crystal & space group & system & theory & remark & result & experiment \\
\hline
zirconium chromium germanide (ZrCr6Ge6) & P6/mmm, #191 & ε = -2.25% along [0001], all other strain components zero & PBEsol & - & density of states within about 0.4 eV of the Fermi level 0.839 states/eV per atom; energy relative to the unstrained cell 9.623 meV/atom; uniaxial stress, positive in tension -10.25 GPa & - \\
intermetallic Sc5Pt4Ga & P4/mmm, #123 & - & MS-B86bl & - & volume 18.1 Å³/atom & - \\
intermetallic Hf3Zr3PtNi & R3, #146 & - & PBEsol & without LO-TO splitting & highest zone-center phonon frequency 237 cm-1 & - \\
AuScO2 & R-3m & - & TASK & - & hole mass (harmonic mean over directions) 0.447 m_e & - \\
intermetallic TaMoNiAl & F-43m, #216 & under uniaxial strain of -0.75% in the [001] direction & vdW-DF-C09 & - & density of states within about 0.2 eV of the Fermi level 0.482 states/eV per atom; mean Fermi velocity 2.384 10⁵ m/s; energy relative to the unstrained cell 0.455 meV/atom; uniaxial stress, positive in tension -1.363 GPa & - \\
NiCu5 & Cmmm & at 5 GPa & PBEsol & - & lattice constant a 3.533 Å; lattice constant b 10.50 Å; lattice constant c 3.503 Å; density 9.622 g/cm³; mean distance to the nearest neighbour 2.469 Å & - \\
calcium rhodium cobalt phosphide (CaRhCoP2) & I-4m2, #119 & (100)-plane biaxial strain: +0.75% & N12 & - & net magnetic moment 0.12 μB/atom & - \\
vanadium zirconium sulfide (V4ZrS10) & P-3m1, #164 & (0001)-plane biaxial strain: -2% & rev-vdW-DF2 & - & net magnetic moment 0.11 μB/atom & - \\
In3PAs2 & Pm, #6 & Pm atomic arrangement with 50% mixed pairs & r²SCAN & - & computed band gap 0.36 eV & In3PAs2 (alloy, F-43m): band gap = 0.7 eV (0 K, transmission edge and photoluminescence) \\
AgSbSe & Pnma, #62 & under uniaxial strain of -0.8% in the [001] direction & r²SCAN & - & volume 29.5 Å³/atom & - \\
iron zirconium fluoride (FeZrF6) & P4/mmm, #123 & P4/mmm atomic arrangement with 67% mixed pairs & PET-OMat-S (machine-learned potential) & - & volume 17.8 Å³/atom & - \\
intermetallic TaNb2MoCo8 & P3m1, #156 & at 2.5 gigapascals & HISS & doubtful: the cell isn't fully relaxed & density of states within about 0.4 eV of the Fermi level 0.405 states/eV per atom; spin polarisation near the Fermi level 0.28 %; largest spin moment on one atom 2.175 μB & - \\
intermetallic Zr6TiV3Ag2 & I4mm, #107 & - & r²SCAN & doubtful & net magnetic moment 0.38 μB/atom & - \\
intermetallic BaRh3Zn2 & P6/mmm, #191 & (0001)-plane biaxial strain: -1.2% & LDA & - & energy relative to the unstrained cell 3.826 meV/atom; mean in-plane stress, positive in tension -2.900 GPa & - \\
intermetallic Hf6MoCo5 & Immm, #71 & - & PBEsol & - & formation energy -0.36 eV/atom & - \\
gadolinium copper aluminum germanide (GdCuAl4Ge2) & R-3m, #166 & - & PBEsol & - & density of states within about 0.2 eV of the Fermi level 0.241 states/eV per atom; spin polarisation near the Fermi level -25.50 %; shear modulus (Hill average) 56.27 GPa; Young's modulus (Hill average) 138.7 GPa; elastic constant C11 167.6 GPa; elastic constant C12 55.33 GPa & - \\